PBE0 gives α-Bi₂Mo₃O₁₂ (on the r2SCAN structure) a calculated energy gap of 4.4 eV. Experimentally, it has a band gap of 2.88 eV.
BLYP predicts that orthorhombic Sr(N₃)₂ (Fddd, #70) has a static dielectric constant κ of 7. In the lab, Sr(N3)2 (Fddd) shows a static permittivity of 8.3.
vdW-DF-cx gives Co2FeSi (Fm-3m) a magnetic moment of 1.3 μB per atom. As measured, Co2FeSi (Fm-3m) has a saturation moment per atom of 1.492 μB (L2_1 Heusler, 5 K, SQUID magnetometry).
B3LYP gives B1 TiC an elastic stiffness constant C33 of 502 GPa, an elastic stiffness constant C44 of 201 GPa and an elastic stiffness constant C66 of 201 GPa. Experiment gives it a C44 of 175 GPa (cubic, single crystal, 298 K).
PBE0 predicts that vulcanite CuTe (Pmmn, #59) has a formation enthalpy of -0.1 eV atom⁻¹. Experiment gives CuTe (Pmmn) a formation enthalpy of -23.19 kJ/mol (powder, 298 K, high-speed emf).
BEEF-vdW gives orthorhombic Cd₂SnO₄ (Pbam, #55) a formation enthalpy of -1.3 eV atom⁻¹.
PBE0 gives monoclinic Pb₃Bi(PO₄)₃ (Cc, #9) (on the r2SCAN structure) a calculated energy gap of 5.8 eV.
DFT (LDA) predicts that tetragonal URu₂Si₂ (I4/mmm, #139) has a spin magnetic moment μS on the uranium atom of 1.30 μ_B. When URu2Si2 (I4/mmm) is measured, the ordered moment is 0.03 μB (for U, low temperature ordered moment).